DFT results

Formula & Symmetry & Case & Functional & Result & observed \\
\hline
MnCr2SnO6 & R3 & - & PBEsol & conduction-band effective mass 1.66 m₀ & - \\
A15 Ta$_3$Au & - & -2% biaxial strain in the (111) plane & PBEsol & V/N 17.1 A^3/atom & unstrained Ta3Au (Pm-3n): volume 17.78 Å³/atom (diffraction) \\
TaVPt$_4$Ni$_2$ & C222 & - & PBEsol & density of states N(E) averaged over approximately E$_F$ ± 0.2 eV 0.621 states/eV per atom; spin polarisation near the Fermi level 8.68 %; highest spin magnetic moment among all atomic sites 0.433 μB & - \\
Cu$_2$Ge & Pnma & - & LDA & density of states N(E) averaged over approximately E$_F$ ± 0.4 eV 0.302 states/eV per atom; total energy with respect to the Fm-3m structure -93.42 meV atom⁻¹ & - \\